| compound | symmetry | case | method | mean atomic volume [Å³/atom] | lab value |
|---|---|---|---|---|---|
| CoSi₂ | I4/mmm | - | PET-OMat-S (machine-learned potential) | 12 | CoSi2 (Fm-3m): volume 12.87 Å³/atom (diffraction) |
| NiPd3Ge4 | Pm | -1.2% biaxial strain in the (001) plane | MACE-MPA-0 (machine-learned potential) | 16 | - |
| K₂Ge₂Se₅ | C2/c | - | LDA | 27 | K2Ge2Se5 (P21/m): volume 32.08 Å³/atom (diffraction) |
| GeSi₃ | Cm | -1% biaxial strain in the (001) plane | Tersoff (force field) | 20 | - |
| SbTaAs2Cl2 | P3m1 | - | PBE+D3(BJ) | 23 | - |
| Ge₅Sn | P2/m | +1.2% biaxial strain in the (001) plane | SevenNet-l3i5 (machine-learned potential) | 26 | - |
| Cd₆S₅Te | P3m1 | - | PBEsol | 26 | - |
| Pb₆OTe₅ | C2/m | -1.2% biaxial strain in the (001) plane | PBE | 33 | - |
| CsCl-type CoAl | - | +1.5% uniaxial strain along [001] | MEAM (force field) | 12 | - |
| siderite (FeCO₃) | R-3c | -1% biaxial strain in the (11-20) plane | PBEsol | 9 | unstrained FeCO3 (R-3c): volume 9.75 Å³/atom (diffraction) |
| Hg3In2S6 | P3m1 | +2% uniaxial strain along [11-20] | vdW-DF2 | 29 | - |
| FeCoPtNi₅ | P4/mmm | -2.4% uniaxial strain along [110] | PET-OMat-S (machine-learned potential) | 11 | - |